{"compound": "C15 Mg2La", "method": "AM05", "volume [Å³/atom]": 28, "experimental value": "volume = 28.27 Å³/atom (diffraction)"}
{"compound": "orthorhombic Zr2SiGe", "space_group": "Pmmm, no. 47", "method": "PBE", "volume [Å³/atom]": 19}
{"compound": "cubic RuCoAl2", "space_group": "Fm-3m, no. 225", "system": "-0.8% [111] uniaxial strain", "method": "PBE", "volume [Å³/atom]": 13}
{"compound": "orthorhombic SiGe", "space_group": "Pnma, no. 62", "system": "+2% [010] uniaxial strain", "method": "PBE", "volume [Å³/atom]": 22}
{"compound": "trigonal YScAlN3", "space_group": "P3m1, no. 156", "method": "r²SCAN", "volume [Å³/atom]": 11}
{"compound": "monoclinic SnSiO4", "space_group": "P2, no. 3", "method": "SevenNet-l3i5 (machine-learned potential)", "volume [Å³/atom]": 16}
{"compound": "monoclinic YScTa2O8", "space_group": "P2, no. 3", "system": "+1% [010] uniaxial strain", "method": "MACE-MPA-0 (machine-learned potential)", "volume [Å³/atom]": 13}
{"compound": "La2FeAlO6", "space_group": "Fm-3m", "system": "at 2.5 GPa", "method": "PBEsol", "remark": "doubtful", "volume [Å³/atom]": 11}
{"compound": "monoclinic In2PAs", "space_group": "C2, no. 5", "method": "PBE", "volume [Å³/atom]": 28}
{"compound": "CsCl-type LaMg", "method": "PBE", "volume [Å³/atom]": 31, "experimental value": "volume = 31.29 Å³/atom (diffraction)"}
{"compound": "8H-ZnS", "space_group": "P63mc", "system": "-1.6% biaxial strain in the (0001) plane", "method": "Stillinger-Weber (force field)", "volume [Å³/atom]": 19, "experimental value": "unstrained ZnS (8-layer polytype, P63mc): volume = 19.71 Å³/atom (diffraction)"}
{"compound": "cubic VMn", "space_group": "Pm-3m, no. 221", "system": "-2% (001) biaxial strain", "method": "PBE", "volume [Å³/atom]": 12, "experimental value": "unstrained VMn (Pm-3m): volume = 12.19 Å³/atom (diffraction)"}
{"compound": "tetragonal Be12V", "space_group": "I4/mmm, no. 139", "method": "PBEsol", "volume [Å³/atom]": 8}
{"compound": "tetragonal NaMgBi", "space_group": "P4/nmm, no. 129", "method": "PET-OMAD-S (machine-learned potential)", "volume [Å³/atom]": 29}
{"compound": "InGaPAs", "space_group": "Pmm2", "method": "LDA", "volume [Å³/atom]": 23}
{"compound": "trigonal WMo2", "space_group": "P-3m1, no. 164", "system": "-1.5% [0001] uniaxial strain", "method": "PBE", "volume [Å³/atom]": 16}
{"compound": "trigonal CoAuAl3", "space_group": "P3m1, no. 156", "system": "+1% [0001] uniaxial strain", "method": "LDA", "volume [Å³/atom]": 15}
{"compound": "rhombohedral TaMoCN", "space_group": "R3m, no. 160", "method": "PBE", "volume [Å³/atom]": 11}
{"compound": "PbTiO2Se", "space_group": "Pmm2", "method": "SevenNet-l3i5 (machine-learned potential)", "volume [Å³/atom]": 19}
{"compound": "cubic NiAl", "space_group": "P2_13, no. 198", "method": "r2SCAN+SOC", "volume [Å³/atom]": 12, "experimental value": "NiAl (Pm-3m): volume = 11.96 Å³/atom (diffraction)"}
{"compound": "tetragonal PbSi5N8", "space_group": "I-4, no. 82", "method": "PET-MAD-S 1.6 (machine-learned potential)", "volume [Å³/atom]": 11}
{"compound": "trigonal Ta2NbMoP4", "space_group": "P3m1, no. 156", "system": "+4.5% (0001) biaxial strain", "method": "PBEsol", "volume [Å³/atom]": 16}
{"compound": "tetragonal LaLuAl2O6", "space_group": "I-42m, no. 121", "method": "PBE", "volume [Å³/atom]": 11}
{"compound": "cubic Pb2CoWS6", "space_group": "Fm-3m, no. 225", "system": "under an applied pressure of 8 GPa", "method": "PBE", "volume [Å³/atom]": 19}
{"compound": "tetragonal LaRhSi3", "space_group": "I4mm, no. 107", "method": "r²SCAN", "volume [Å³/atom]": 18}
{"compound": "ReMoS2Te2", "space_group": "P3m1", "system": "+1% biaxial strain in the (0001) plane", "method": "PBE+D3(BJ)", "volume [Å³/atom]": 20}
{"compound": "trigonal Au4Cu2Pd3In3", "space_group": "P3m1, no. 156", "method": "r²SCAN", "volume [Å³/atom]": 19}
{"compound": "trigonal ZrSi5Ge6", "space_group": "P3m1, no. 156", "method": "PBEsol", "volume [Å³/atom]": 22}
{"compound": "cubic LiZnAuSn", "space_group": "F-43m, no. 216", "method": "r2SCAN+SOC", "volume [Å³/atom]": 17}
{"compound": "cubic RhAl3", "space_group": "Pm-3m, no. 221", "method": "revTPSS", "volume [Å³/atom]": 14}
{"compound": "rhombohedral Al3GaO6", "space_group": "R3, no. 146", "system": "under an applied pressure of 4 GPa", "method": "SCAN", "volume [Å³/atom]": 9}
{"compound": "monoclinic Al2TaNbO8", "space_group": "Cm, no. 8", "system": "-4.5% [010] uniaxial strain", "method": "PBEsol", "volume [Å³/atom]": 12}